Simulation summary

At the r2SCAN level, ordered Ga₀.₅Al₀.₅As in P3m1, #156 (+3.6% biaxial strain in the (0001) plane) shows an average electron effective mass of 0.14 m0.

At the GW (G0W0@PBE) level, AlIn₂As₃ in I-4m2, #119 shows a theoretical minimum direct band gap of 0.938 eV.

At the MACE-MPA-0 (machine-learned potential) level, Al₇Co in Pmmm, #47 shows an enthalpy of formation of -0.10 eV/atom.

According to PBE0@PBE, ordered Ge₀.₀₆₂₅Si₀.₉₃₇₅ in Amm2, #38 (-1.6% biaxial strain in the (010) plane) has a theoretical minimum direct band gap of 1.481 eV.

At the HSE06@PBE level, Al₇YN₈ in P4/mmm, #123 shows a theoretical bandgap energy of 1.68 eV.

According to PBE, Cs₂FI in R-3m, #166 (at 4.5 GPa) has a theoretical bandgap energy of 3.66 eV.

According to EAM (force field), Al₃Ag in P4/mmm, #123 (on the lattice of CoAl3) (remark: without LO-TO splitting) has an ω_max(Γ) of 327 cm-1.

At the PBE level, CdZn₂O₃ in Cmc2₁, #36 shows a lattice parameter along the a axis of 10.23 angstrom, a cell length b of 5.902 angstrom, a lattice parameter c of 5.425 angstrom, a volumetric mass density of 5.902 g/cm3, a ⟨d_NN⟩ of 2.034 angstrom and a minimum first-shell coordination distance d_min of O of 1.996 angstrom.

According to HSE06@PBE, Al₂Ga₄P₃As₃ in P-4m2, #115 has a theoretical bandgap energy of 1.92 eV.

At the PBE level, In₄NP₃ in R3m, #160 (-2% uniaxial strain along [1-100]) shows a strain energy of 2.220 meV per atom and a uniaxial stress (+ tensile, − compressive) of -1.544 GPa.

At the PBEsol level, rhombohedral AlLaO₃ (+2% biaxial strain in the (0001) plane, other dimensions held) shows a mean in-plane stress σ_∥ (positive = tensile) of 8.891 GPa.

At the AM05 level, HfGeO₄ in P-42₁m, #113 shows a harmonic average of the effective mass of holes over crystal directions of 1.895 m0.

According to MACE-MPA-0 (machine-learned potential), rock-salt YAs in Fm-3m, #225 (remark: without LO-TO splitting) has an ω_max(Γ) of 165 cm-1.

At the r²SCAN+SOC level, Pb₂Ca in P6₃/mmc, #194 shows a mean atomic volume of 32.1 Å³/atom.

According to PBE, In5P4As in Imm2 has an enthalpy of formation of -0.23 eV/atom.

According to PBEsol, PdPtW in Imm2, #44 (-2.4% biaxial strain in the (001) plane) has a mean atomic volume of 14.3 Å³/atom.

At the optB88-vdW level, SnGe3O8 in P2 (+2% uniaxial strain along [001], other dimensions held) shows a strain energy of 4.389 meV per atom and a uniaxial stress (+ tensile, − compressive) of 6.691 GPa.

Experiment gives V3B2 (P4/mbm) a volume of 10.02 Å³/atom (diffraction). At the r2SCAN level, V₃B₂ in P4/mbm, #127 shows a mean atomic volume of 9.8 Å³/atom.

At the r2SCAN level, MnHfSr₂O₆ in P4/mmm, #123 (remark: not the ground state) shows a magnetic moment per atom of 0.31 Bohr magnetons per atom.

At the MACE-MPA-0 (machine-learned potential) level, ZrPbO₂Se in P4/mmm, #123 (at 20 GPa) shows a mean atomic volume of 16.6 Å³/atom.

According to rev-vdW-DF2, ScGe₂SbTe₅ in P3m1, #156 (-0.8% uniaxial strain along [1-100]) has a strain averaged over the two transverse directions of 0.208 %.

According to PET-OMAD-S (machine-learned potential), fluorite-type Al₂Pt in Fm-3m, #225 (+1% biaxial strain in the (001) plane) has a strain energy of 1.771 meV per atom and a mean in-plane stress σ_∥ (positive = tensile) of 1.651 GPa.

At the PBE+D3(BJ) level, an ultrathin sheet of As₂S₃ (on the lattice of As2Se3) shows an E_vac − E_CBM of 4.89 eV.

According to PBE, ordered Si₀.₅Ge₀.₅ in Cm, #8 (+1.6% biaxial strain in the (001) plane) has a longest center-to-vertex distance in the Si coordination polyhedron of 2.483 angstrom and a lattice strain perpendicular to the (001) planes of -0.569 %.

According to r2SCAN, TiVGe2Si2 in C2 (on the lattice of TiTaGe2Si2) has a DOS within ~0.2 eV of E_F of 0.368 states/eV per atom.

According to PBE, AlScLa₂O₆ in I4/m, #87 (+1.5% biaxial strain in the (100) plane, other dimensions held) has a theoretical bandgap energy of 3.35 eV.

According to PBE, ordered Ga₀.₅Al₀.₅As₀.₅Sb₀.₅ in P3m1, #156 (remark: doubtful) has a modulus of rigidity (Hill average) of 28.03 GPa, a polycrystalline Young's modulus (Hill) of 71.34 GPa, an elastic stiffness constant C11 of 88.01 GPa, an elastic stiffness constant C12 of 40.38 GPa, an elastic stiffness constant C13 of 24.01 GPa and an elastic stiffness constant C33 of 118.5 GPa.

According to MACE-MPA-0 (machine-learned potential), SnSiSe4 in Cmmm has a min. optical phonon freq. at Γ (imag. as negative) of -58.60 cm-1.

In experiments on Pt3Fe (Pm-3m), the ordered moment is 3.3 μB (Cu3Au type, for Fe, 0 K, saturation moment). At the WC level, L12 Pt3Fe in Pm-3m (remark: not the ground state) shows a DOS within ~0.2 eV of E_F of 1.084 states/eV per atom, a Fermi velocity averaged over the Fermi surface of 3.060 10⁵ m/s, an electron spin polarization in an energy window around E_F of -35.22 % and a highest spin magnetic moment among all atomic sites of 3.273 Bohr magnetons.

According to LDA, CuAgZr₂Si₄ in P-4m2, #115 (-0.5% uniaxial strain along [110]) has a theoretical bandgap energy of 0.00 eV.

At the PBE level, SnSiC2 in P3m1 (+2.4% biaxial strain in the (0001) plane) shows a lattice parameter along the a axis of 3.429 angstrom, a lattice parameter c of 16.42 angstrom, a volumetric mass density of 5.090 g/cm3, a ⟨d_NN⟩ of 2.009 angstrom, a minimum first-shell coordination distance d_min of Si of 1.870 angstrom and a longest center-to-vertex distance in the Si coordination polyhedron of 2.065 angstrom.

According to SevenNet-l3i5 (machine-learned potential), RuTiNb₂O₈ in P2/m, #10 (remark: without LO-TO splitting) has an ω_max(Γ) of 670 cm-1.